First-principles data

Within SCAN, B2 LuIr (Pm-3m) is found to have a μ_spin(Ir) of 0.00 μ_B.
Within HSE, CaIrO3 (Cmcm, #63) is found to have a μ_spin(Ir) of 0.48 μ_B.
Within vdW-DF3-opt2, IrO2 (P42/mnm) is found to have a μ_spin(Ir) of 0.00 μ_B.
Within HSE, α-Li2IrO3 (C2/m) is found to have a μ_spin(Ir) of 0.53 μ_B. Experiment gives it an ordered moment of 0.4 μB (for Ir, 5.9 K, neutron powder diffraction).
honeycomb Na2IrO3 was studied in PBE+D3, where its μ_spin(Ir) equals 0.45 μ_B. As measured, it has an ordered moment of 0.22 μB (for Ir, zigzag order, neutron diffraction).